Computed values

NiAs-type vanadium phosphide (10-10) surface, 13.4 Å thick film | PBEsol | electron work function 4.81 eV
PtCoO2 in R-3m, (11-20) surface, 7.1 Å film | r²SCAN+rVV10 (remark: doubtful: it includes the strain energy of another functional's geometry) | surface energy per unit area 2.25 J/m2
WMoS2Se2 in P3m1, Fe substituting for W, 1 in 4 | PBE+D3(BJ) | substitution energy E<sub>sub</sub> 2.26 eV
TaNbP<sub>2</sub> (100) surface in Imm2, 5.0 Å thick film | PBE | mean nearest-neighbor separation 2.505 Å | film thickness measured between the outermost atomic centers 3.712 Å | shortest nearest-neighbor distance 2.493 Å
Al<sub>6</sub>SbAs<sub>5</sub> in P31m, neutral antisite aluminum on the arsenic sublattice (site 1 of 2), 36-site supercell | PBEsol (remark: doubtful: the moment doesn't fit the electron count, so bands are partly filled on this k-mesh) | total magnetic moment per cell 1.173 μB | highest spin magnetic moment among all atomic sites 0.087 μB
Zn<sub>2</sub>SnGeO<sub>6</sub> in R3 | PBE | hole effective mass (harmonic mean over directions) 2.352 m0 | excess enthalpy over a mechanical mixture of R-3 ZnSnO<sub>3</sub> and R-3 ZnGeO<sub>3</sub> 10.65 meV per atom
3R-tungsten disulfide, 2D form, number of layers: 1 | rev-vdW-DF2 | mean nearest-neighbor separation 2.416 Å | geometric thickness (center to center of the outermost atoms) 3.155 Å | unit-cell parameter a 3.170 Å
CuAlNCl (11-20) surface in P3m1, 6.5 Å thick film | PBE | surface energy per unit area 0.76 J/m2
SnSi3 in R3m, (11-20) surface, 6.0 Å film, hydrogen-capped | GLLB-SC | calculated direct band gap 2.289 eV
AgLi<sub>3</sub> in Fm-3m | PBE+D3 | electronic density of states near the Fermi level (within about 0.4 eV) 0.356 states/eV per atom
pyrite cobalt disulfide (001) surface, 5.4 Å thick film | PBE | highest spin magnetic moment among all atomic sites 0.808 μB
LaSbTe in P4/nmm, (100) surface, 11.1 Å film | LDA (remark: doubtful: it includes the strain energy of another functional's geometry) | surface energy per unit area 1.00 J/m2
alpha-Ti in P63/mmc, (10-10) surface, 7.6 Å film | PBEsol | electron work function 3.89 eV [experiment: Ti (P63/mmc): work function = 4.33 eV]
GeSiO<sub>4</sub> in P2<sub>1</sub>/c | AM05 | calculated width of the largest electronic gap close to E<sub>F</sub> 2.927 eV | calculated HOMO-LUMO energy gap ΔE<sub>HL</sub> 2.927 eV
Cd<sub>5</sub>HgS<sub>6</sub> in P3m1, phosphorus substitutional on sulfur (site 1 of 6), on 1 of 18 sublattice sites | PBEsol | calculated width of the largest electronic gap close to E<sub>F</sub> 0.504 eV | calculated HOMO-LUMO energy gap ΔE<sub>HL</sub> 0.000 eV
Cd<sub>2</sub>HgTe<sub>3</sub> in I-4m2, neutral tellurium vacancy (next to 2 Cd and 2 Hg), pure-element reservoirs, 30-atom supercell | PBEsol | defect formation energy 1.82 eV